First-principles data

## CaCdF$_{4}$ (P4/mmm), +1.6% biaxial strain in the (100) plane
PBEsol results
volume: 13 Å³/atom

## ordered CdS$_{0.5}$Se$_{0.5}$ (P3m1), -3% biaxial strain in the (0001) plane
PBE results
energy relative to the unstrained cell: 13.55 meV/atom
mean in-plane stress, positive in tension: -2.624 GPa

## ordered Cd$_{0.5}$Zn$_{0.5}$Se$_{0.5}$Te$_{0.5}$ (Pm), +2% biaxial strain in the (001) plane
PBE results
electron effective mass: 0.06 m_e

## HgC$_{2}$Se$_{2}$ (Pc)
revTPSS results
remark: doubtful: it includes the strain energy of another functional's geometry
formation energy: 0.5 eV/atom

## Al4PAs2Sb (Pmm2)
PBE0@PBE results
calculated smallest direct gap: 2.145 eV

## Mg2ZnCdO4 (P-4m2)
RPBE results
volume: 14 Å³/atom

## RbZn$_{2}$BO$_{3}$Cl$_{2}$ (R32)
AM05 results
formation energy: -1.9 eV/atom

## ordered Ge$_{2}$Al$_{0.5}$In$_{0.5}$N (P$\bar{6}$m2)
PET-OMAD-S (machine-learned potential) results
remark: without LO-TO splitting
highest zone-center phonon: 585 cm-1

## zinc-blende cadmium telluride (F$\bar{4}$3m)
PBE+D3(BJ) results
volume: 35 Å³/atom
measured: volume 34.01 Å³/atom (diffraction)

## hcp ruthenium (P6$_{3}$/mmc)
rSCAN results
density of states within about 0.2 eV of the Fermi level: 0.795 states/eV per atom
mean Fermi velocity: 6.648 10⁵ m/s

## ordered Sn$_{0.5}$Ge$_{0.5}$O$_{2}$ (Cmmm), +3% uniaxial strain along [001]
PBE results
lattice constant a: 6.441 Å
lattice constant b: 6.592 Å
lattice constant c: 3.176 Å
density: 6.288 g/cm³
mean distance to the nearest neighbour: 1.954 Å
shortest distance from Sn to its first shell of neighbours: 2.073 Å

## Ba$_{2}$FeWO$_{6}$ (Fm$\bar{3}$m), -1% biaxial strain in the (001) plane
PBE results
magnetic moment: 0.4 μB/atom

## CuAu-ordered Ga$_{0.5}$Al$_{0.5}$N, -3% uniaxial strain along [001]
LDA results
calculated band gap: 3.1 eV

## GeSb$_{2}$Se$_{4}$ (I$\bar{4}$m2)
PBEsol results
lattice constant a: 5.648 Å
lattice constant c: 11.14 Å
density: 5.907 g/cm³
mean distance to the nearest neighbour: 2.790 Å

## Fe$_{2}$Au$_{3}$Ni$_{3}$ (P$\bar{4}$m2)
MACE-MPA-0 (machine-learned potential) results
lowest optical phonon at the zone centre (negative if imaginary): 66.31 cm⁻¹

## Sc$_{2}$La (Fd$\bar{3}$m)
AM05 results
remark: without LO-TO splitting
highest zone-center phonon: 168 cm-1

## InScO$_{3}$ (P6$_{3}$/mmc)
SevenNet-0 (machine-learned potential) results
volume: 13 Å³/atom

## rhombohedral aluminum carbide (R$\bar{3}$m), +3.6% biaxial strain in the (11-20) plane
PBE results
volume: 12 Å³/atom
measured: unstrained Al4C3 (R-3m): volume 11.42 Å³/atom (diffraction)

## GeCO$_{4}$ (F$\bar{4}$3m)
SevenNet-l3i5+D3(BJ) (machine-learned potential) results
volume: 15 Å³/atom

## LaFeSi (P4/nmm), -4.5% uniaxial strain along [001]
PBEsol results
volume: 19 Å³/atom

## AuCuSn$_{2}$ (P$\bar{3}$m1), -4.5% uniaxial strain along [1-100], other dimensions held
PBE results
density of states within about 0.2 eV of the Fermi level: 0.336 states/eV per atom
mean Fermi velocity: 11.11 10⁵ m/s
uniaxial stress, positive in tension: -5.383 GPa

## YbSnWO$_{6}$ (P4mm)
r2SCAN results
volume: 13 Å³/atom

## zinc-blende germanium carbide, -0.75% biaxial strain in the (110) plane
HSE06@PBE results
calculated band gap: 2.3 eV

## ordered In$_{0.5}$Al$_{0.5}$As$_{0.5}$Sb$_{0.5}$ (Pmm2), on the lattice of GaAlAsSb
PBEsol+SOC results
calculated smallest direct gap: 0.448 eV